## Fe3PtNi4 (space group C2/m)
DFT (LDA) results
remark: doubtful: it includes the strain energy of another functional's geometry
formation energy: 0.0 eV per atom

## CsRbO$_{8}$BrCl (space group R3m)
MACE-MPA-0+D3(BJ) (machine-learned potential) results
formation energy: -0.8 eV per atom

## TiV$_{2}$TaSi$_{4}$ (space group Pmm2)
RPA@r2SCAN results
remark: doubtful: it includes the strain energy of another functional's geometry
formation energy: -0.3 eV per atom

## Cu2AuTe6 (space group P-31m)
OFR2 results
formation energy: -0.1 eV per atom

## V$_{2}$TiReS$_{8}$ (space group Amm2)
BEEF-vdW results
remark: doubtful: it includes the strain energy of another functional's geometry
formation energy: -0.9 eV per atom

## CrWPt$_{6}$ (space group P-6m2)
MACE-MPA-0 (machine-learned potential) results
formation energy: -0.2 eV per atom

## Sr2GeF8 (space group C2/m)
DFT-PBEsol results
formation energy: -3.3 eV per atom

## Zn4CdS4Te (space group I4/m)
DFT-PBEsol results
formation energy: -0.4 eV per atom

## AuAgSn4 (space group P4/mmm)
DFT (LDA) results
remark: doubtful: it includes the strain energy of another functional's geometry
formation energy: 0.0 eV per atom

## InAl$_{3}$Se$_{4}$ (space group P6$_{3}$mc)
PBEsol+D3 results
remark: doubtful: it includes the strain energy of another functional's geometry
formation energy: -0.6 eV per atom

## NaLi$_{2}$MoO$_{4}$ (space group I-42m)
DFT-PBEsol results
formation energy: -2.0 eV per atom

## MoCo$_{3}$ (space group P4/mmm)
MACE-MPA-0 (machine-learned potential) results
formation energy: 0.1 eV per atom
measured: MoCo3 (P63/mmc): formation enthalpy = -21.2 kJ/mol (298 K, solid-electrolyte emf data)

## Co4N (space group Pm-3m)
RPA@PBEsol results
remark: doubtful: it includes the strain energy of another functional's geometry
formation energy: 0.1 eV per atom

## CoPtNi3Al5 (space group I4/mmm)
OFR2 results
remark: doubtful: it includes the strain energy of another functional's geometry
formation energy: -0.7 eV per atom

## WHf$_{3}$S$_{4}$Se$_{4}$ (space group Cc)
DFT-PBEsol results
formation energy: -1.1 eV per atom

## Mn$_{6}$RuPd (space group Pm-3)
DFT-PBEsol results
remark: not the ground state
formation energy: 0.2 eV per atom